Calculated properties

We ran PBEsol on HfSiO4 [F-43m, No. 216] (under uniaxial strain of -2.4% in the [110] direction) and found that its cell volume per atom is 23 Å^3/atom. When unstrained HfSiO4 (I41/amd) is measured, the volume is 10.73 Å³/atom (diffraction). When FeCo6Ga3 [P2_1/m, No. 11] is calculated with PBEsol, the cell volume per atom is 11 Å^3/atom. When Sn6SiGe3 [Imm2] is calculated with GFN1-xTB (tight binding), the cell volume per atom is 29 Å^3/atom. We ran PET-OMAD-S (machine-learned potential) on Hf3TiBi2As2 [P3m1, No. 156] and found that its cell volume per atom is 21 Å^3/atom. When AlGaTe2 [Cm, No. 8] (+3% (001) biaxial strain) is calculated with r²SCAN+D3(BJ), the cell volume per atom is 32 Å^3/atom. When Sc2CoSn [P4/mmm, No. 123] is calculated with LDA, the cell volume per atom is 18 Å^3/atom. We ran rVV10 on ZrTi3Te8 [R-3m, No. 166] and found that its cell volume per atom is 30 Å^3/atom. When L12 TiCo3 [Pm-3m, No. 221] (-1.5% (110) biaxial strain) is calculated with MEAM (force field), the cell volume per atom is 12 Å^3/atom. Measurements on unstrained TiCo3 (Pm-3m) find a volume of 11.80 Å³/atom (diffraction). When Nb5W4Co [P4/mmm, No. 123] (+3% (100) biaxial strain) is calculated with PBEsol (remark: not the ground state; doubtful), the cell volume per atom is 17 Å^3/atom. We ran PBEsol on Hf4TeSe3 [P1, No. 1] and found that its cell volume per atom is 20 Å^3/atom. When Hf2Mo3 [R-3m, No. 166] is calculated with MACE-MPA-0 (machine-learned potential), the cell volume per atom is 18 Å^3/atom. We ran MACE-MPA-0 (machine-learned potential) on orthorhombic FeB4 and found that its cell volume per atom is 7 Å^3/atom. Experimentally, FeB4 (Pnnm) has a volume of 7.28 Å³/atom (diffraction). We ran PBEsol on CrGaBr2F [P4/mmm, No. 123] (magnetic moments reversed on every other (100) plane) and found that its cell volume per atom is 21 Å^3/atom. We ran PET-OMat-S (machine-learned potential) on Y2NiZnO6 [C2/m, No. 12] and found that its cell volume per atom is 11 Å^3/atom. When Sr2GeO2Te2 [C2/m] (at 6 GPa) is calculated with PET-OMAD-S (machine-learned potential), the cell volume per atom is 20 Å^3/atom. When RbKCl2F12 [R-3, No. 148] (-2% (11-20) biaxial strain) is calculated with PET-OMat-S (machine-learned potential), the cell volume per atom is 16 Å^3/atom. We ran r²SCAN+SOC on Pb7Bi2 [P-31m, No. 162] (-1.6% (0001) biaxial strain) and found that its cell volume per atom is 31 Å^3/atom. When Hg2Cd3Se4Te [Imm2, No. 44] is calculated with r²SCAN, the cell volume per atom is 30 Å^3/atom. We ran PET-OMAD-S+D3(BJ) (machine-learned potential) on Na2SiMoN4 [I-4, No. 82] (+4.5% (001) biaxial strain) and found that its cell volume per atom is 14 Å^3/atom. We ran HSE06+D3(BJ) on C8H18N2Te4 [C2/m, No. 12] (pressurized to 1 GPa) and found that its cell volume per atom is 12 Å^3/atom. We ran LDA on Ba2TiNbO6 [P4/mmm, No. 123] and found that its cell volume per atom is 13 Å^3/atom. We ran PBEsol on Cr2MoVN4 [P-6m2, No. 187] and found that its cell volume per atom is 9 Å^3/atom. When powellite (CaMoO4) is calculated with HSE06, the cell volume per atom is 13 Å^3/atom. In the lab, it shows a volume of 12.98 Å³/atom (diffraction). We ran r²SCAN on CaNb2S6 [C2/m, No. 12] (under uniaxial strain of -2% in the [100] direction) and found that its cell volume per atom is 24 Å^3/atom.